Formula & Space group & Case & Theory & Remark & Result & experiment \\
\hline
Cs6OBr4 & R-3c & on the lattice of Rb6OBr4 & HSE06@PBE & - & calculated VBM–CBM gap 3.61 eV & - \\
monoclinic NaN$_3$ & - & - & rev-vdW-DF2 & - & calculated E$_g$ (direct) 4.366 eV & - \\
GeSc$_2$SeTe$_3$ & #44 & biaxial ε$_∥$ = +1.5%, (100) plane & PBE & - & volume per atom 28.9 Å^3/atom & - \\
ordered HgSe$_{0.4}$Te$_{0.6}$ & #160 & biaxial ε$_∥$ = +2%, (001) plane & PBE & - & cell length c 55.43 angstrom; ρ$_{calc}$ 7.282 g/cm3; average nearest-neighbor distance ⟨d$_{NN}$⟩ 2.794 angstrom; minimum distance from Te to its nearest neighbors 2.865 angstrom; maximum distance from Te to its first-shell neighbors 2.884 angstrom; ε$_{zz}$ (z normal to the (001) plane) -1.426 % & - \\
W2MoSi6 & C2/m & -0.5% biaxial strain in the (001) plane & PBEsol & doubtful: the average over energy may be far from the value at the Fermi level itself, and can even change the other way & density of electronic states g(E) within roughly 0.2 eV on either side of the Fermi level 0.088 states/eV per atom & - \\
Co$_{12}$W$_2$TaTi & #38 & - & EAM (force field) & - & VRH shear modulus G 50.14 GPa; Young's modulus (Voigt–Reuss–Hill average) 138.2 GPa; ν$_H$ 0.378; longitudinal acoustic velocity (polycrystalline average) 4.838 km s⁻¹; v$_t$ (polycrystal) 2.144 km s⁻¹; Debye temperature from elastic constants 311.2 K & - \\
Ni$_2$CoSi$_6$ & #63 & - & PET-OMat-S (machine-learned potential) & - & E − E(I4/mmm ordering) -1.777 meV per atom & - \\
FeCo & #11 & - & PBEsol & - & formation enthalpy 0.01 eV/atom & - \\
CdSbGaS$_4$ & #82 & - & PBEsol & - & CBM effective mass 0.50 mₑ & - \\
Ga$_4$Au$_4$SSe$_7$ & #156 & - & PBE+D3(BJ) & - & volume per atom 25.5 Å^3/atom & - \\
ordered ZnS$_{0.5}$Se$_{0.5}$ & #156 & biaxial ε$_∥$ = -0.8%, (0001) plane & Stillinger-Weber (force field) & - & strain energy 1.147 meV per atom; mean biaxial stress (tension positive) -1.097 GPa & - \\
ordered ZrBr$_{2.5}$Cl$_{1.5}$ & #1 & biaxial ε$_∥$ = +2.4%, (010) plane & PET-OMat-S+D3(BJ) (machine-learned potential) & - & strain energy 3.160 meV per atom; mean biaxial stress (tension positive) 0.625 GPa & - \\
FeCsS$_2$ & #71 & biaxial ε$_∥$ = +3%, (001) plane & PBEsol & - & magnetic moment per atom 0.00 Bohr magnetons per atom & - \\
ordered Sn$_{0.25}$Ge$_{0.75}$O$_2$ & #12 & +0.5% uniaxial strain parallel to [001] & PBEsol & - & CBM effective mass 0.23 mₑ & - \\
ordered HfS$_{0.5}$Se$_{1.5}$ & #156 & - & PET-MAD-S 1.6+D3(BJ) (machine-learned potential) & - & formation enthalpy -1.63 eV/atom & - \\
NbPb$_2$LaO$_6$ & #38 & - & vdW-DF & doubtful: it includes the strain energy of another functional's geometry & formation enthalpy -2.41 eV/atom & - \\
Ni4GeSn & P-6m2 & at 2.5 GPa & AM05 & - & density of electronic states g(E) within roughly 0.2 eV on either side of the Fermi level 0.619 states/eV per atom & - \\
cubic AlLaO$_3$ & - & biaxial ε$_∥$ = +3%, (110) plane & PBE & - & calculated VBM–CBM gap 3.10 eV & unstrained AlLaO3 (R-3c): band gap 5.6 eV (single crystal, optical measurement) \\
CoCu$_5$O$_4$ & #41 & - & r2SCAN & - & magnetic moment per atom 0.40 Bohr magnetons per atom & - \\
AlNiPtAs & #31 & biaxial ε$_∥$ = +1.5%, (001) plane & revPBE & - & calculated VBM–CBM gap 0.00 eV & - \\
Al$_2$Cs$_2$SO$_3$ & #166 & +1.5% biaxial (0001) strain at constant perpendicular cell length & LDA & - & CBM effective mass 0.33 mₑ & - \\
CuKH$_2$O$_2$ & #5 & - & PBEsol & - & calculated E$_g$ (direct) 2.469 eV & - \\
Ni$_4$CoSi$_{10}$ & #71 & - & PET-OMat-S (machine-learned potential) & - & lowest Γ-point phonon frequency excluding acoustic modes (imaginary reported as negative) 87.21 1/cm & - \\
MnNiP & P-62m & +0.8% biaxial strain in the (11-20) plane & PET-OMat-S (machine-learned potential) & - & volume per atom 11.4 Å^3/atom & - \\